KYHf2O6 [I-42m] by AM05 → theoretical Eg^dir 4.139 eV
ordered Al0.25In0.75Sb0.5P0.5 [Cmm2], P = 3 GPa by DFT-HSE06 → theoretical Eg^dir 0.917 eV
Bi2Sb2Se3Te3 [Cm] by DFT (LDA) (remark: doubtful: the gap is so narrow that the bands may be crossed or inverted) → theoretical Eg^dir 0.103 eV
Mg2SnGeO6 [R3], -1% biaxial strain in the (11-20) plane by SCAN → theoretical Eg^dir 3.054 eV
Ge2Si [Pmn2_1] by DFT-HSE06 → theoretical Eg^dir 1.139 eV
ScBiSb2Te6, freestanding sheet by DFT-HSE06 → theoretical Eg^dir 1.538 eV
ordered In1.5Ga0.5O3 [R3], (0001)-plane biaxial strain: -2.4%, cell clamped out of plane by DFT-HSE06 → theoretical Eg^dir 3.475 eV
LaYO3 (lanthanum yttriate) [P3m1] by PBE0@PBE → theoretical Eg^dir 6.997 eV
ScInAl2O6 [R3] by DFT-r2SCAN → theoretical Eg^dir 4.221 eV
CsSnI2Br perovskite [P4/mmm], +0.75% uniaxial strain along [100] by DFT-PBEsol (remark: doubtful: the gap is so narrow that the bands may be crossed or inverted) → theoretical Eg^dir 0.086 eV; vs observed: CsSnI2Br (alloy, Pm-3m): band gap = 1.37 eV (film, optical absorption onset)
tetragonal lanthanum oxide fluoride [P4/nmm] by GW (G0W0@PBE) (remark: doubtful) → theoretical Eg^dir 7.467 eV
ordered Cd0.25Mg0.75Te [Amm2] by DFT (LDA) → theoretical Eg^dir 1.590 eV; vs observed: Cd0.25Mg0.75Te (alloy, F-43m): band gap = 2.8 eV (film)
HfO2 (hafnium dioxide) [P4_2/nmc], under biaxial strain of +1.5% in the (110) plane by GW (G0W0@LDA) → theoretical Eg^dir 6.488 eV; vs observed: unstrained HfO2 (phase not stated): smallest direct gap = 5.9 eV
MgTe [Fm-3m] by GW (G0W0@PBEsol) → theoretical Eg^dir 3.197 eV; vs observed: MgTe (F-43m): band gap = 3.5 eV (quoted in the Experimental column of Table 1)
PbHfN2 [P3m1], lattice fixed to that of PbTiN2 by DFT-HSE06 → theoretical Eg^dir 1.382 eV
ordered W0.5Mo0.5S1.75Se0.25 [Cm] by GFN1-xTB (tight binding) → theoretical Eg^dir 1.501 eV
ordered In0.5Ga0.5N [P-4m2] by HSEsol → theoretical Eg^dir 1.369 eV; vs observed: In0.5Ga0.5N (alloy, wurtzite, P63mc): band gap = 1.75 eV (film, 295 K, optical absorption)
ordered Mg0.5Zn0.5Se [R-3m], -2% uniaxial deformation along [0001] by WC → theoretical Eg^dir 0.508 eV
Pb3ZrTi2O9 [P4/mmm] by PBE0 → theoretical Eg^dir 3.756 eV
Ge2N2O [Cmc2_1], under biaxial strain of +1% in the (001) plane by HSE03 → theoretical Eg^dir 3.696 eV
SnO2 (stannic oxide) [P4_2/nmc] by mBJ → theoretical Eg^dir 3.056 eV; vs observed: SnO2 (rutile, P42/mnm): band gap = 3.6 eV (direct, low temperature)
1T-tin(IV) selenide by DFT-HSE06 → theoretical Eg^dir 1.568 eV; vs observed: smallest direct gap = 1.62 eV (CdI2 type (C6), direct transition, optical absorption)
LaYAl2O6 [I-42m], +1.6% biaxial strain in the (001) plane, other dimensions held by DFT-PBE → theoretical Eg^dir 3.776 eV
SnGe3Se4 [Pm], +3% biaxial strain in the (001) plane by GLLB-SC → theoretical Eg^dir 1.613 eV